Computed values

Formula	Symmetry	Case	Theory	Remark	Volume [A^3/atom]	measured
AgBiF4	I4_1/amd	-	PBEsol	-	15.0	-
Mg2GeO4	Imma	-	PBEsol	-	10.3	Mg2GeO4 (Fd-3m): volume 10.01 Å³/atom (diffraction)
GeS2	I4/mcm	-	PBEsol	-	18.5	GeS2 (I-42d): volume 22.88 Å³/atom (diffraction)
Hf2TiVN2	Pm	-	r2SCAN	-	13.3	-
SrZn2InSi	C2	-	OFR2	-	20.8	-
HgZn3S3Se	R3m	-	PBEsol	-	21.4	-
CaBeSbH	P3m1	-	PET-OMAD-S (machine-learned potential)	-	16.7	-
LaCuZn2Al	Imm2	-	PET-OMat-S (machine-learned potential)	-	19.3	-
Hf5In	P4/mmm	-	r2SCAN	-	22.1	-
BaSrPtI	P2_1/m	-	r2SCAN	-	35.4	-
ordered Ge0.25Si0.75	Cmcm	-0.75% equibiaxial strain in (001)	GFN1-xTB (tight binding)	-	22.4	-
K2TaRuO6	Fm-3m	-	TM	not the ground state; doubtful: the cells may be in different spin or electronic states, so their differences needn't come from the stated change	12.3	-
Na2GeTeO6	R-3	-	r2SCAN	-	10.4	Na2GeTeO6 (P-31c): volume 11.96 Å³/atom (diffraction)
BaAgAuSe2	Cmme	-	optPBE-vdW	-	26.3	-
CdTi2C	R3m	-	LDA	-	14.1	-
Li3AlGa2O6	C2/m	-	r2SCAN	-	8.5	-
K2CdSnS4	I-42m	+1.5% equibiaxial strain in (110)	LDA	-	24.0	-
Hf2SnSSe5	P3m1	-	HSE06+D3(BJ)	-	23.7	-
In2SrCl2Br2	C2/m	-	rVV10	-	33.3	-
CaNiF6	R-3	+4.5% axial strain in the [1-100] direction	LDA	-	11.2	-
AgAlSiS4	I-4	-	r²SCAN+rVV10	-	21.0	-
MgLuCu3Ag	R3m	-	r²SCAN+SOC	-	16.0	-
LaFe2C2	I4/mmm	+4.5% equibiaxial strain in (001)	HSE06	-	12.9	-
La2Ni2I	P-6m2	-	MACE-MPA-0 (machine-learned potential)	-	26.7	-